TaRhCu4 (F-43m) by r2SCAN -> volume per atom 12.6 Å^3/atom
ScPt5Sb (P4/mmm) by OFR2 -> volume per atom 17.1 Å^3/atom
La2YBiSb (Pmc2_1) by PET-MAD-S 1.6 (machine-learned potential) -> volume per atom 32.6 Å^3/atom
NpFe2Si2 (I4/mmm), (001) in-plane biaxial strain of +4.5% by r2SCAN (remark: doubtful: the cell isn't fully relaxed) -> volume per atom 16.9 Å^3/atom
BaCa2GaO4F (I4/mcm), -2% biaxial strain in the (001) plane by PBEsol -> volume per atom 13.1 Å^3/atom
IrGe4 (P3121), -1% uniaxial strain along [11-20] by PBEsol -> volume per atom 17.2 Å^3/atom
SnSSe (P63mc), +1% biaxial strain in the (0001) plane by r2SCAN+D3(BJ) -> volume per atom 25.0 Å^3/atom
SrCo3O4 (P4/mmm) by MACE-MPA-0 (machine-learned potential) -> volume per atom 14.5 Å^3/atom
Sr3Al2Ge2 (Immm), (100) in-plane biaxial strain of -0.75% by PET-OMAD-S (machine-learned potential) -> volume per atom 27.2 Å^3/atom
TaV2Si6 (C222), at 7.5 gigapascals by MACE-MPA-0 (machine-learned potential) -> volume per atom 12.9 Å^3/atom
CdMnSe2 (R3m) by PBEsol (remark: not the ground state) -> volume per atom 26.3 Å^3/atom
Ba2MgF6 (I4/mmm) by r2SCAN -> volume per atom 14.7 Å^3/atom
Fe2Pt3Ni2 (R3m) by EAM (force field) -> volume per atom 12.7 Å^3/atom
Ba2WCuO6 (I4/mmm), +1% biaxial strain in the (001) plane by PBEsol -> volume per atom 13.2 Å^3/atom; vs lab value: unstrained Ba2WCuO6 (I4/m): volume = 13.37 Å³/atom (diffraction)
TiNb2Mo3 (Cmmm) by BEEF-vdW -> volume per atom 16.6 Å^3/atom
NbSn2Se6 (C2/m) by rev-vdW-DF2 -> volume per atom 25.4 Å^3/atom
Ir4Zn3Si (I4/mmm) by PET-MAD-S 1.6 (machine-learned potential) -> volume per atom 13.3 Å^3/atom
La2AuCu (Pmc2_1) by HSE06 -> volume per atom 26.9 Å^3/atom
ordered Sr0.25Ca0.75GeO3 (Pm) by SevenNet-l3i5 (machine-learned potential) -> volume per atom 11.0 Å^3/atom
Cs3Cl2Br (P-6m2), +1.6% [0001] uniaxial strain by LDA -> volume per atom 40.1 Å^3/atom
Cu4Ga2N (I4_1/amd) by PET-MAD-S 1.6 (machine-learned potential) (remark: doubtful: it relaxed to a cell whose proportions differ from the given one's by over 8%) -> volume per atom 12.4 Å^3/atom
AgCuF6 (P312) by LDA -> volume per atom 11.2 Å^3/atom
Ti2CrCoPt2Al2 (Pmmm) by PET-OMat-S (machine-learned potential) -> volume per atom 14.1 Å^3/atom
LiTiRhSn (F-43m) by optPBE-vdW -> volume per atom 15.7 Å^3/atom
CsErS2 (P6_3/mmc) by PBEsol (remark: not the ground state) -> volume per atom 27.6 Å^3/atom
HfZrSeO5 (Pm) by r2SCAN+D3(BJ) -> volume per atom 13.2 Å^3/atom
rubidium iodide (RbI) (R3m) by HSE06 -> volume per atom 51.7 Å^3/atom; vs lab value: RbI (Fm-3m): volume = 49.47 Å³/atom (diffraction)
MgMnF6 (Fm-3m), spin-parallel state by PBEsol+U -> volume per atom 13.6 Å^3/atom
Ba2LaSbO6 (R-3), (0001) in-plane biaxial strain of -1.5% by PBEsol -> volume per atom 15.7 Å^3/atom
TaIrCuIn (F-43m) by vdW-DF-C09 -> volume per atom 15.8 Å^3/atom
Ti3VCrN5 (R3m) by HSE06 (remark: doubtful) -> volume per atom 9.2 Å^3/atom
Co2Pd2Ni3 (Cm) by SevenNet-l3i5 (machine-learned potential) -> volume per atom 12.3 Å^3/atom